According to MACE-MPA-0 (machine-learned potential), Lu2Pd3ZnSi4 in P-4m2 has an elastic modulus C44 of 26.53 GPa, a polycrystalline Poisson's ratio ν (Hill average) of 0.390, a polycrystalline P-wave velocity of 4.485 km/s, a S-wave velocity of the polycrystalline material of 1.907 km/s and a Debye characteristic temperature from elastic data of 250.0 K.
At the SevenNet-0 (machine-learned potential) level, rhombohedral BaTiF6 in R-3m shows a volume per atom of 15.1 A^3/atom.
Experiment gives Ta (Im-3m) a volume of 18.01 Å³/atom (diffraction). At the BEEF-vdW level, bcc Ta shows a volume per atom of 18.4 A^3/atom.
According to r2SCAN, MnPd5Sb in P4/mmm has a polycrystalline P-wave velocity of 4.691 km/s, a S-wave velocity of the polycrystalline material of 2.346 km/s and a Debye characteristic temperature from elastic data of 306.8 K.
According to r2SCAN, orthorhombic Mn5Ru in Amm2 has a D(E) averaged from about 0.2 eV below to about 0.2 eV above E_F of 1.196 states/eV per atom.
According to MS0, ZrTaNbReS8 in Cm (remark: doubtful: it includes the strain energy of another functional's geometry) has a formation energy from the elements of -0.98 eV/atom.
According to LAK, monoclinic Hf4CN3 in C2/c has a D(E) averaged from about 0.4 eV below to about 0.4 eV above E_F of 0.252 states/eV per atom.
At the PBEsol level, tetragonal MnCu4S5 in I-4 shows a D(E) averaged from about 0.2 eV below to about 0.2 eV above E_F of 0.434 states/eV per atom, a spin polarization P close to the Fermi level of 41.74 % and a largest atomic spin magnetic moment of 1.561 Bohr magnetons.
According to rSCAN, triclinic PdPtSe2O6 in P-1 has a direction-averaged hole mass m_h (harmonic mean) of 2.564 m₀.
According to r2SCAN+rVV10, tetragonal SrMgPF in P4/nmm has an incompressibility of 59 GPa.
At the optB88-vdW level, CrPt3Se8 in C2/m shows a theoretical bandgap of 0.00 eV.
When C6Al2Cl10N2S4 (P-1) at ambient pressure is measured, the volume is 22.63 Å³/atom (293 K, diffraction). According to r2SCAN+D3(BJ), triclinic C6Al2Cl10N2S4 in P-1 (at 0.5 GPa) has a volume per atom of 21.1 A^3/atom.
According to r2SCAN+D3(BJ), monoclinic TiSnS2Se2 in Cm has a D(E) averaged from about 0.2 eV below to about 0.2 eV above E_F of 0.196 states/eV per atom.
At the sX-LDA level, cubic Ca2C in Fm-3m shows a theoretical smallest direct gap of 0.529 eV.
At the LDA level, triclinic Au2N4TeSe in P-1 (P-1 chemical order, 67% hetero-pairs) (remark: doubtful: it includes the strain energy of another functional's geometry) shows a formation energy from the elements of 0.02 eV/atom.
At the HSE06 level, tetragonal CoNi4 in I4/m (strained +1.5% in shear between [110] and [001]) shows a net spin moment of 1.05 Bohr magnetons per atom.
According to r2SCAN+rVV10, trigonal In3GaN3Sb in P3m1 (uniaxial strain ∥ [0001]: +1%) has a volume per atom of 18.5 A^3/atom.
According to PBEsol, hexagonal MnNi6Zn in P-6m2 (uniaxial strain ∥ [1-100]: -3.6%, transverse dimensions constant) (remark: doubtful) has a strain energy of 15.77 meV atom⁻¹.
According to r2SCAN, tetragonal Ba2LuWO6 in P4/mmm (uniaxial strain ∥ [100]: +2%, transverse dimensions constant) has an average nearest-neighbor distance ⟨d_NN⟩ of 2.202 Å, a shortest Ba–neighbor distance in the first coordination shell of 2.902 Å and a maximum first-shell bond length around barium of 3.032 Å.
According to vdW-DF2, SrScPt2Ga2 in P-3m1 has a lowest zone-centre optic mode frequency (negative when imaginary) of 53.26 cm-1.
At the r2SCAN level, orthorhombic ZrNiSi3 in Cmmm shows a D(E) averaged from about 0.2 eV below to about 0.2 eV above E_F of 0.187 states/eV per atom.
At the PBEsol level, orthorhombic Nb5B6 in Cmmm (-0.5% (001) biaxial strain) shows a D(E) averaged from about 0.4 eV below to about 0.4 eV above E_F of 0.280 states/eV per atom, a strain energy of 1.033 meV atom⁻¹ and a mean in-plane normal stress in the tension-positive convention of -2.985 GPa.
At the PBEsol+DMFT level, orthorhombic TiNb2Mo3 in Cmmm (-0.75% (010) biaxial strain) shows a max. long-lived d moment (PM state) of 0.139 Bohr magnetons, a largest unscreened (instantaneous) d-shell local moment of 1.768 Bohr magnetons and a mass enhancement factor of 1.125.
At the HSE06 level, tetragonal MnWB in P4/mbm (in the unit cell of MoWB) shows a theoretical bandgap of 0.00 eV.